* Br2 Cr1 Ga1 S2 (Pmm2, No. 25), 2D slab, N = 2 layers: LDA cleavage energy 0.16 J/m2
* β-Si3N4 (0001) surface, slab thickness = 7.2 Å: LDA mean distance to the nearest neighbour 1.673 Å, distance between the film's outermost nuclei 6.354 Å, shortest distance between two atoms 1.602 Å
* W6C5 (C2/m), (110) surface, 4.4 Å film: r2SCAN density of states within about 0.2 eV of the Fermi level 0.472 states/eV per atom
* ordered In0.5Ga0.5Se (R3m, No. 160): LDA (remark: doubtful: the gap is so narrow that the bands may be inverted) hole mass (harmonic mean over directions) 0.071 m_e
* antiperovskite Ca3SnO (Pm-3m, No. 221): PBE (remark: doubtful) shear modulus (Hill average) 44.40 GPa, Young's modulus (Hill average) 105.8 GPa, elastic constant C11 105.5 GPa, elastic constant C12 33.00 GPa, elastic constant C44 50.84 GPa, Poisson's ratio (Hill average) 0.192
* YbSi (Cmcm): PET-OMat-S (machine-learned potential) energy of formation -0.82 eV/atom; vs lab value: formation enthalpy = -102.2 kJ/mol (298 K, Knudsen effusion mass spectrometry and weight loss)
* C1 Ca1 O3 (Pnma, No. 62): PBE (remark: doubtful) hole mass (harmonic mean over directions) 2.867 m_e
* ordered Cs0.5Li1.5S (P-3m1, No. 164), P_S, on 1 of 12 sublattice sites: r2SCAN substitution energy 3.59 eV
* BaSrAl8 (C2/m), neutral Al vacancy (site 1 of 3), 30-atom cell: PBE (remark: doubtful) net spin moment of the cell 0.472 μB, largest spin moment on one atom 0.014 μB
* ordered W0.5Mo0.5S2 (P-6m2, No. 187), N_S (next to 3 W), on 1 of 16 sublattice sites: r2SCAN+rVV10 (remark: doubtful: it includes the strain energy of another functional's geometry) substitution energy 1.58 eV
* Nb1 S2 Se2 W1 (P-6m2, No. 187), Br_S, on 1 of 8 sublattice sites: PBE+D3(BJ) density of states within about 0.4 eV of the Fermi level 0.450 states/eV per atom
* HfTiVN3 (P3m1), neutral Hf vacancy, 24-atom cell: PBEsol density of states within about 0.4 eV of the Fermi level 0.390 states/eV per atom
* Al1 N1 Zr2 (P63/mmc, No. 194), Ge_Al, x_Ge = 25%: PBEsol density of states within about 0.4 eV of the Fermi level 0.395 states/eV per atom
* C1 N1 Zr2 (11-20) surface (R-3m, No. 166), slab thickness = 9.8 Å: PBE density of states within about 0.2 eV of the Fermi level 0.392 states/eV per atom
* rock-salt BaS (Fm-3m), (110) surface, 9.1 Å film: HSE06 ionization energy 4.52 eV; vs lab value: BaS (cubic, Fm-3m): ionisation energy = 4.9 eV (298 K, photoelectric threshold)
* ordered In0.5Ga0.5Te (P4/mmm, No. 123), neutral V_In, 32 atoms/cell: r2SCAN mean outward shift of the defect site's first shell of neighbours 0.022 Å, largest shift of a host atom 0.051 Å